formula	space group	case	method	remark	result	expt.
tetragonal barium tungstate	-	at 6 GPa	PBEsol	-	softest optical mode frequency at q = 0 (negative if unstable) 51.78 cm^-1; mean electronic dielectric constant ε∞ 3.795; mean long-wavelength refractive index 1.948; ne − no 0.009	BaWO4 (I41/a) at ambient pressure: refractive index = 1.84
white tin (tin)	-	-	r²SCAN	-	softest optical mode frequency at q = 0 (negative if unstable) 48.65 cm^-1	-
Hf₂ScMn₃Ge₃	Amm2	-	PBEsol	-	D(E) averaged from about 0.4 eV below to about 0.4 eV above EF 0.760 states/eV per atom; spin polarization near EF -21.36 %; G_Hill 78.61 GPa; polycrystalline Young's modulus (Hill) 191.8 GPa; maximum phonon frequency at Γ (simulation cell) 300.7 cm^-1; maximum local spin moment 2.318 Bohr magnetons	-
Cd2HgZnTe4	Amm2	-	Stillinger-Weber (force field)	-	G_Hill 18.91 GPa; polycrystalline Young's modulus (Hill) 49.81 GPa; polycrystalline Poisson's ratio ν (Hill average) 0.317; speed of sound (longitudinal, polycrystalline) 3.320 km s⁻¹; polycrystalline shear wave velocity 1.718 km s⁻¹; θD from the mean sound velocity 179.5 K	-
NbCo₄Ga	F4̄3m	-	HSE06	-	formation energy per atom 0.4 eV atom⁻¹	-
Y₂ScAg₃O₆	C2/m	-	LDA	doubtful: it includes the strain energy of another functional's geometry	formation energy per atom -2.5 eV atom⁻¹	-
Ca3SiO	Imma	-	ωB97X	-	computed band gap Eg 4.1 eV	band gap = 0.87 eV (powder, diffuse reflectance)
ScZrLiZn	P4mm	-	WC	-	D(E) averaged from about 0.2 eV below to about 0.2 eV above EF 1.101 states/eV per atom; mean carrier speed at the Fermi energy 1.529 10⁵ m/s	-
HfW₅Ga₂	P4̄m2	-	SOGGA	-	volume 16 A^3/atom	-
Heusler TiCu₂Al	-	-	r²SCAN	-	formation energy per atom -0.3 eV atom⁻¹	-
In₄HfO₈	C2/m	-	PBEsol	-	formation energy per atom -2.0 eV atom⁻¹	-
La₄Pb₃SiO₄	I4mm	-	HSE12s+SOC	doubtful	D(E) averaged from about 0.4 eV below to about 0.4 eV above EF 0.228 states/eV per atom	-
palladium monotelluride	Cmcm	-	HSE06	-	volume 23 A^3/atom	PdTe (P63/mmc): volume = 21.17 Å³/atom (diffraction)
Ba2LaBiO6	C2/m	-4.5% uniaxial strain along [010]	HSE12	-	volume 16 A^3/atom	-
Ta5NbCd3Ag	Amm2	-	PBEsol	-	volume 18 A^3/atom	-
Sn₃SeTe₂	P3̄m1	on the lattice of Ge3SeTe2	r²SCAN	-	softest optical mode frequency at q = 0 (negative if unstable) 64.24 cm^-1	-
Ba₆Sr₂MgCa₃	Imm2	-	PBEsol	-	volume 48 A^3/atom	-
B4Al2PSb5	P3m1	-	PBEsol	-	formation energy per atom 0.2 eV atom⁻¹	-
SrLa2SnO6	R3	-	r2SCAN+D3(BJ)	doubtful: it includes the strain energy of another functional's geometry	formation energy per atom -3.1 eV atom⁻¹	-
W₆IrAl	Pm3̄	-	r2SCAN+SOC	-	formation energy per atom -0.1 eV atom⁻¹	-
NbPtGa	F4̄3m	-	PBEsol	-	G_Hill 72.05 GPa; polycrystalline Young's modulus (Hill) 191.2 GPa; elastic stiffness c11 250.9 GPa; elastic stiffness c12 150.8 GPa; elastic stiffness c44 91.97 GPa	-
HgMn₃SeTe₃	P3m1	-	r²SCAN	not the ground state	mass per unit volume 5.476 g/cm3; average nearest-neighbour interatomic distance 2.693 angstrom; a 4.475 angstrom; lattice parameter c 14.46 angstrom; ⟨dNN⟩ (Mn site, 4-fold coordination) 2.708 angstrom	-
NbPd₄	I4/m	-	vdW-DF2	-	formation energy per atom -0.3 eV atom⁻¹	-
In₂Al₂PAs₃	Cm	-	PBEsol	-	formation energy per atom -0.3 eV atom⁻¹	-
CaCuP	P6₃/mmc	-	rev-vdW-DF2	-	volume 18 A^3/atom	-
Pb₆SSe₅	C2/m	-1% biaxial strain in the (100) plane	PBEsol	-	volume 28 A^3/atom	-
TaNiCo	P63/mmc	-	HSE06	doubtful: a missing or small moment may come from starting with too little spin, or none	formation energy per atom 0.1 eV atom⁻¹	-
VRh	Cmmm	+4.5% biaxial strain in the (100) plane	PBEsol+SOC	-	D(E) averaged from about 0.2 eV below to about 0.2 eV above EF 0.846 states/eV per atom; mean carrier speed at the Fermi energy 2.363 10⁵ m/s	-
Ag₂HgSiS₂Se₂	Fmm2	-	r2SCAN+SOC	-	formation energy per atom -0.4 eV atom⁻¹	-
CsKH₂O₂	P1	-	r2SCAN-L	-	computed band gap Eg 3.7 eV	-
Ba₃Sb₂O₈	R3̄m	+2.4% biaxial strain in the (0001) plane	r2SCAN+rVV10	-	volume 18 A^3/atom	-
La3Sn2Ga	P-3m1	-	r²SCAN	without LO-TO splitting	highest Γ-point phonon frequency 135 cm^-1	-